Computed values

ScPd5Te (space group P4/mmm), (001) surface by r2SCAN -> E_vac − E_F 5.0 eV
stannite Cu2ZnGeSe4 (space group I-42m) by HSE06 -> ΔH_f -0.5 eV per atom
MnFeCo2 (space group P4/mmm, #123) by r2SCAN -> DOS at E_F 0.311 per eV per atom
orthorhombic LaTaO4 by r2SCAN -> ΔH_f -3.5 eV per atom
Cu8FeGa7O16 (space group P1) by r2SCAN (remark: the magnetic order is undecided) -> largest atomic magnetic moment 3.53 μB, magnetisation μ_0M 0.16 T, min(E_non-FM) − E_FM -1 meV per magnetic atom
RbAg2In3 (space group Cmcm, #63) by r2SCAN -> elastic shear modulus 18 GPa, elastic modulus (E) 46 GPa
YIrO4 (space group P2/c, #13) by r2SCAN -> volumetric mass density 7.67 g/cm³, energy relative to competing phases 81 meV/atom, cohesive energy 5.80 eV per atom, DOS at E_F 0.20 per eV per atom
MgPdIn3 (space group P2_1/c, #14), (10-1) slab by r²SCAN+rVV10 -> E_vac − E_F 4.0 eV
Na2Ti3O7-type Li2Ti3O7 by r2SCAN -> bulk modulus B_0 103 GPa
TbRu2Ge2 (space group I4/mmm, #139) by r2SCAN -> volumetric mass density 9.53 g/cm³, energy relative to competing phases -90 meV/atom, DOS at E_F 0.44 per eV per atom
Heusler LiNi2Ge, (331) slab, NSP calculation by r2SCAN -> surface energy γ 1.3 J/m2
AgIn11(PF6)12 (space group P-3m1, #164) by r2SCAN -> volumetric mass density 3.64 g/cm³, energy relative to competing phases 43 meV/atom, cohesive energy 3.99 eV per atom
TiGeTe6 (space group C2/m), (10-1) surface by r²SCAN+rVV10 -> surface energy γ 0.2 J/m2
SrNb2O4 (space group Pbcm, #57) by r2SCAN -> computed bandgap energy 1.3 eV
Y2W2O7 (space group R3m, #160) by r2SCAN -> computed bandgap energy 0.0 eV
Mg3Ni2Ga (space group Fd-3m, #227) by r2SCAN -> cell volume per atom 15 Å^3/atom [experiment: volume 15.80 Å³/atom (293 K, diffraction)]